| compound | space group | method | volume per atom [Å³ per atom] | observed |
|---|---|---|---|---|
| La-Mg-Ga compound La$_2$MgGa$_6$ | No. 164 | DFT-r2SCAN | 21.2 | - |
| manganese vanadium oxide (MnV$_3$O$_8$) | No. 5 | r2SCAN+U | 22.9 | - |
| Hf4FeAl | P4/mcc | DFT-r2SCAN | 19.4 | - |
| Ti-Mo-Zn compound Ti$_4$Mo$_3$Zn | No. 47 | DFT-r2SCAN | 15.7 | - |
| potassium gadolinium fluoride (K$_3$GdF$_6$) | No. 14 | DFT-r2SCAN | 18.9 | - |
| magnesium tantalum selenide (MgTa$_4$Se$_8$) | No. 194 | DFT-r2SCAN | 21.7 | - |
| Cu-Zn-Al compound Cu$_5$ZnAl$_2$ | No. 123 | DFT-r2SCAN | 12.4 | - |
| Ca-Rh-Pd compound Ca$_6$RhPd$_5$ | No. 65 | DFT-r2SCAN | 21.1 | - |
| Cr-Mn-Ru-Sn compound CrMnRuSn | No. 216 | DFT-r2SCAN | 15.4 | - |
| Y-Co-Ga compound YCo$_2$Ga$_2$ | No. 139 | DFT-r2SCAN | 16.3 | - |
| barium titanium oxide (BaTi$_4$O$_6$) | No. 25 | r2SCAN+U | 12.2 | - |
| La-Ni-Cu compound La$_2$Ni$_5$Cu$_5$ | No. 47 | DFT-r2SCAN | 14.5 | - |
| VW | Pm-3m | DFT-r2SCAN | 14.4 | - |
| Ni-In-Bi compound Ni$_8$In$_2$Bi | No. 123 | DFT-r2SCAN | 13.8 | - |
| Gd3FeGaS7 | P63 | DFT-r2SCAN | 20.9 | volume = 20.78 Å³/atom (293 K, diffraction) |
| HoRuGe | Pnma | DFT-r2SCAN | 18.3 | - |
| ordered Na$_{0.5}$Li$_{1.5}$NpS$_3$ | No. 12 | DFT-r2SCAN | 20.7 | - |
| radium copper scandium oxide (Ra$_4$Cu$_2$Sc$_2$O$_9$) | No. 69 | DFT-r2SCAN | 16.7 | - |
| HfFe4Al | F-43m | DFT-r2SCAN | 13.4 | - |
| Tc$_3$Se$_4$I | No. 14 | r2SCAN+rVV10 | 25.3 | - |
| iron platinum arsenide (FePt$_5$As) | No. 123 | DFT-r2SCAN | 15.6 | - |
| strontium platinum germanide (Sr$_2$Pt$_2$Ge) | No. 43 | DFT-r2SCAN | 23.7 | - |
| Zr-Au-Ga compound ZrAu$_4$Ga$_2$ | No. 166 | DFT-r2SCAN | 18.5 | - |
| scandium gallium silicide (Sc$_2$GaSi) | No. 38 | DFT-r2SCAN | 19.0 | - |
| ordered Ba$_{0.25}$Sr$_{0.75}$F$_2$ | No. 221 | DFT-r2SCAN | 17.1 | - |
| rubidium thallium telluride (RbTlTe$_5$) | No. 8 | r2SCAN+rVV10 | 36.8 | - |
| copper gold fluoride (Cu$_3$AuF$_8$) | No. 2 | r2SCAN+U | 13.2 | - |
| Na11Li5Ba14N6 | F-43m | DFT-r2SCAN | 39.5 | - |
| FePd8In2 | Immm | DFT-r2SCAN | 16.3 | - |
| potassium actinium oxide (KAcO$_2$) | No. 166 | DFT-r2SCAN | 20.2 | - |
| lanthanum gallium carbide (La$_4$GaC) | No. 36 | DFT-r2SCAN | 28.6 | - |
| La6Ru2Zn | C2/m | DFT-r2SCAN | 29.4 | - |